## K₂S₃ (potassium trisulfide) in Cmc2₁, -1.5% (001) biaxial strain
DFT (LDA) results
theoretical minimum vertical band gap: 1.241 eV

## NbTa₂Si₆ in C222
DFT-PBE results
lattice parameter a: 4.807 Å
cell parameter along the b axis: 8.329 Å
unit cell dimension c: 6.600 Å
ρ_calc: 7.834 g/cm3
average nearest-neighbor distance: 2.583 Å
distance from niobium to the closest atom in its first coordination shell: 2.614 Å

## Cd₂BaS₃ in Cmmm, P = 2 GPa
DFT-PBEsol results
density of states within about 0.2 eV of the Fermi energy: 0.127 states/eV per atom

## CuBr (copper(I) bromide), 2D form, lattice fixed to that of CuI
DFT-PBEsol results
theoretical minimum vertical band gap: 1.495 eV

## ordered In₀.₅Ga₀.₅Se, 2D form
MACE-MPA-0+D3(BJ) (machine-learned potential) results
formation energy per atom: -0.47 eV per atom

## PbSiGe₂ in P4̄m2
DFT-PBE results
formation energy per atom: 0.21 eV per atom

## W₂TaN₃ in C2/m, P = 7.5 GPa
DFT-PBE results
density of states within about 0.4 eV of the Fermi energy: 0.514 states/eV per atom

## Cd₄YSbO₄ in P4/mmm, lattice fixed to that of YCd₄AsO₄
SevenNet-l3i5 (machine-learned potential) results
elastic constant C44: 12.14 GPa
polycrystalline Poisson's ratio ν (Hill average): 0.407
longitudinal sound speed in the polycrystalline material: 4.268 km/s
S-wave velocity of the polycrystalline material: 1.688 km/s
Debye temperature from elastic wave velocities: 220.2 K

## AlN in F-43m, -1.6% biaxial strain in the (001) plane
GW (G₀W₀@PBE) results
theoretical minimum vertical band gap: 5.676 eV
lab value: AlN (F-43m): smallest direct gap = 5.93 eV (film, spectroscopic ellipsometry)

## GaBaAgF₆ in P312
DFT-PBE results
theoretical minimum vertical band gap: 2.709 eV

## hexagonal GST124
LAK results
remark: doubtful: it includes the strain energy of another functional's geometry
formation energy per atom: 0.14 eV per atom
lab value: formation enthalpy = -79.14 kJ/mol (layered tetradymite-like, 298 K, silver-saturated, extrapolated from 455-505 K, EMF of galvanic cells)

## WNbS₄ in P3̄m1
DFT (LDA) results
formation energy per atom: -1.13 eV per atom